| compound | space group | system | method | remark | atomic volume [Å³ per atom] | expt. |
|---|---|---|---|---|---|---|
| AlBSb2 | P-4m2 | - | r²SCAN+D3(BJ)-ATM | - | 23 | - |
| Nb2IrCo5 | Amm2 | - | r²SCAN | - | 12 | - |
| CuAs3O8 | C2/m | - | GGA-PBEsol | doubtful: two programs disagree under PBEsol | 13 | - |
| AlO | Imm2 | - | PET-OMAD-S (machine-learned potential) | - | 15 | - |
| Ga3Sc2La | P4/mmm | (001) plane strained biaxially by +0.8% | HSE | - | 21 | - |
| Ru2CuAl3 | Cmmm | at 5 GPa | r²SCAN+SOC | - | 13 | - |
| Sc2TiNbGe2 | P-4m2 | - | GGA-PBEsol | - | 18 | - |
| In2Zn2CoPdTi2 | P-4m2 | - | PET-OMat-S (machine-learned potential) | - | 16 | - |
| NaIO3 | Pmn21 | - | MACE-MPA-0 (machine-learned potential) | doubtful: it relaxed to a cell whose proportions differ from the given one's by over 8% | 20 | NaIO3 (Pna21): volume = 14.94 Å³/atom (diffraction) |
| AlGa2N2Sb | Cm | - | r²SCAN | - | 15 | - |
| Ag4Si | Im-3m | - | r²SCAN | - | 20 | - |
| CoNi3Nb2 | R-3m | at a pressure of 10 GPa | DFT-LDA | - | 12 | - |